When a substitutional selenium impurity at the bromine site in a sheet of CdMn2Br6 (1 out of 24) is calculated with DFT-PBEsol, the ionization potential is 5.51 eV.

When tetragonal Ba2Bi (100) (space group I4/mmm) (10.4-Å-thick slab) is calculated with DFT-r2SCAN, the surface energy per unit area is 0.38 J/m2.

When tetragonal Pd4Au4Bi (110) (space group I4/mmm) (12.3-Å-thick slab) is calculated with r²SCAN+SOC, the near-Fermi-level density of states (DOS, window half-width ≈ 0.2 eV) is 0.374 states/eV per atom.

We ran HISS on a (10-10) film of Cs2CaCdI6 (about 7 Å thick, with Cl for the outermost I) and found that its computed energy gap is 4.39 eV.

When a substitutional scandium impurity at the zirconium site in trigonal ZrPt2Se4Te2 (space group P3m1) (1 out of 4) is calculated with vdW-DF2, the near-Fermi-level density of states (DOS, window half-width ≈ 0.4 eV) is 0.235 states/eV per atom.

We ran r²SCAN+SOC on orthorhombic Sr4Ga12Al15Si (space group Imm2) and found that its near-Fermi-level density of states (DOS, window half-width ≈ 0.4 eV) is 0.247 states/eV per atom.

We ran r²SCAN50 on cubic antiperovskite Ca3GeO (space group Pm-3m) and found that its computed largest spacing between adjacent energy levels near the Fermi level is 2.270 eV and its computed E_LUMO − E_HOMO is 2.270 eV. Experiment gives Ca3GeO (Imma) an optical gap of 0.8 eV (from a Tauc plot for a direct gap, at room temperature, by diffuse reflectance, on a pressed powder).

When a neutral boron-on-manganese antisite in hexagonal TaMnB4 (space group P6/mmm) (48-atom host supercell) is calculated with DFT-r2SCAN, the average outward displacement of the defect's nearest neighbors is 0.000 Å and the largest displacement magnitude among host-lattice atoms is 0.154 Å.

When the (010) surface of La3Pd2Au3 (space group Cmcm) (10.5 Å film) is calculated with r²SCAN+SOC, the near-Fermi-level density of states (DOS, window half-width ≈ 0.2 eV) is 0.721 states/eV per atom.

When a substitutional zinc impurity at the indium site (6-fold site) in monoclinic In2HfSe3 (space group P21/m) (1 out of 8) is calculated with SOGGA11 (remark: doubtful: it includes the strain energy of another functional's geometry), the ΔE_sub is 0.68 eV.

When a substitutional silicon impurity at the germanium site in tetragonal BeHgGeSe4 (space group I-4) (1 out of 5) is calculated with MS1, the computed largest spacing between adjacent energy levels near the Fermi level is 1.270 eV and the computed E_LUMO − E_HOMO is 1.270 eV.

We ran AM05 on orthorhombic NiIn2 (100) (space group Fddd) (7.9-Å-thick slab) (remark: doubtful: it includes the strain energy of another functional's geometry) and found that its surface energy per unit area is 1.00 J/m2.